Computed values

Task: estimate the PBE result for In₂GaAs₃ (I4̄m2) (-2.4% equibiaxial strain in (001), other strain components zero) (remark: without LO-TO splitting).
Answer: ω_max(Γ) 250 cm⁻¹

Task: estimate the LDA result for CdCl₂ (R3̄m) (-1.5% strain applied along the [11̄00] axis) (remark: without LO-TO splitting).
Answer: ω_max(Γ) 239 cm⁻¹

Experiment gives unstrained FeS2 (Pnnm) a highest zone-centre phonon of 455 cm⁻¹ (Raman scattering).
Task: estimate the r2SCAN result for marcasite FeS₂ (Pnnm) (-2% equibiaxial strain in (001)) (remark: without LO-TO splitting).
Answer: ω_max(Γ) 485 cm⁻¹

Task: estimate the SevenNet-l3i5 (machine-learned potential) result for V6AlP (Pm-3) (remark: without LO-TO splitting).
Answer: ω_max(Γ) 352 cm⁻¹

Task: estimate the revPBE+D3(BJ) result for CsKCl₂ (Cmcm) (remark: without LO-TO splitting).
Answer: ω_max(Γ) 185 cm⁻¹

Q: What does RPBE give for Cs2HfCdBr6 (P-3m1) (remark: without LO-TO splitting)?
A: The ω_max(Γ) is 159 cm⁻¹.

Task: estimate the PBE result for SnSi₇ (R3) (remark: without LO-TO splitting).
Answer: ω_max(Γ) 459 cm⁻¹

Q: What does PBE+D3(BJ) give for SrHCl (P4/nmm) (remark: without LO-TO splitting)?
A: The ω_max(Γ) is 961 cm⁻¹.

Measurements on ScN (Fm-3m) find a highest zone-centre phonon of 340.7 cm⁻¹ (film, spectroscopic ellipsometry).
Q: What does PBEsol give for rock-salt ScN (Fm-3m) (-1% biaxial strain in the (001) plane) (remark: without LO-TO splitting)?
A: The ω_max(Γ) is 336 cm⁻¹.

In experiments on unstrained Mg2SiO4 (spinel, Fd-3m), the highest zone-centre phonon is 837 cm⁻¹ (powder, micro-Raman).
Task: estimate the rigid-ion Morse (force field) result for Mg₂SiO₄ (P3̄m1) (+1.5% equibiaxial strain in (101̄0)) (remark: without LO-TO splitting).
Answer: ω_max(Γ) 881 cm⁻¹

Q: What does GFN1-xTB (tight binding) give for AlB₃As₄ (Pmm2) (external pressure of 1.5 GPa) (remark: without LO-TO splitting)?
A: The ω_max(Γ) is 946 cm⁻¹.

Q: What does PBEsol give for In4SbAs3 (P-43m) (remark: doubtful; without LO-TO splitting)?
A: The ω_max(Γ) is 201 cm⁻¹.

Q: What does PBEsol give for ScAlN₂ (P3m1) (-2.4% strain applied along the [112̄0] axis) (remark: without LO-TO splitting)?
A: The ω_max(Γ) is 673 cm⁻¹.

Task: estimate the PET-OMAD-S+D3(BJ) (machine-learned potential) result for CdBe₃SSe₃ (R3m) (remark: without LO-TO splitting).
Answer: ω_max(Γ) 547 cm⁻¹

Q: What does MACE-MPA-0 (machine-learned potential) give for B2NP (P3m1) (-1% uniaxial strain along [1-100]) (remark: without LO-TO splitting)?
A: The ω_max(Γ) is 734 cm⁻¹.

Q: What does PBEsol give for InGaAl₂N₄ (P4̄2m) (shear strain of +2.25% between the [110] and [001] directions) (remark: without LO-TO splitting)?
A: The ω_max(Γ) is 668 cm⁻¹.

Experimentally, Si0.5Ge0.5 (diamond-type random alloy, Fd-3m) has a highest zone-centre phonon of 490 cm⁻¹ (film, 300 K, Raman scattering).
Task: estimate the GFN1-xTB (tight binding) result for SiGe (P3m1) (-1% strain applied along the [11̄00] axis) (remark: without LO-TO splitting).
Answer: ω_max(Γ) 388 cm⁻¹

Task: estimate the PBEsol result for In₃GaAs₄ (R3m) (+1.6% equibiaxial strain in (0001), other strain components zero) (remark: without LO-TO splitting).
Answer: ω_max(Γ) 238 cm⁻¹

Task: estimate the SevenNet-l3i5 (machine-learned potential) result for BiGaO3 (C2/m) (remark: without LO-TO splitting).
Answer: ω_max(Γ) 579 cm⁻¹

Task: estimate the MACE-MPA-0 (machine-learned potential) result for RuCoAl₂ (P4/mmm) (remark: without LO-TO splitting).
Answer: ω_max(Γ) 366 cm⁻¹

Task: estimate the MACE-MPA-0 (machine-learned potential) result for SrPbSn2O6 (I-42m) (remark: without LO-TO splitting).
Answer: ω_max(Γ) 671 cm⁻¹

Task: estimate the GFN1-xTB (tight binding) result for hcp Ru (P63/mmc) (at 8 GPa) (remark: without LO-TO splitting).
Answer: ω_max(Γ) 232 cm⁻¹

Q: What does PET-OMat-S (machine-learned potential) give for MnCoC₂O₆ (R3̄) (remark: not the ground state; without LO-TO splitting)?
A: The ω_max(Γ) is 1377 cm⁻¹.

Q: What does PET-OMAD-S (machine-learned potential) give for AgCuCl2 (R3m) (at 3 GPa) (remark: without LO-TO splitting)?
A: The ω_max(Γ) is 312 cm⁻¹.